{"formula": "Mo₂Sc₅", "sg": "C2/m", "xc": "r2SCAN meta-GGA", "energy of formation [eV per atom]": 0.21}
{"formula": "Fe5Co2", "sg": "R-3m", "xc": "r2SCAN+rVV10", "energy of formation [eV per atom]": -0.15}
{"formula": "β-N₄Si₃", "sg": "P6₃/m", "experimental value": "formation enthalpy -828 kJ/mol (powder, 298.15 K, fluorine combustion calorimetry)", "xc": "r2SCAN+rVV10", "energy of formation [eV per atom]": -1.34}
{"formula": "AgAlCd₂S₄", "sg": "I4̄", "xc": "r2SCAN meta-GGA", "energy of formation [eV per atom]": -0.85}